DFT results

Experiment gives unstrained MoO3 (Pnma) a volume of 12.69 Å³/atom (diffraction). Within rev-vdW-DF2, MoO3 in Cmcm (-1% uniaxial strain along [010]) is found to have a cell volume per atom of 12.6 A^3/atom. TaSi$_{2}$C$_{3}$ in P3m1, no. 156 (under 6 GPa pressure) was studied in GGA-PBEsol, where its cell volume per atom equals 11.2 A^3/atom.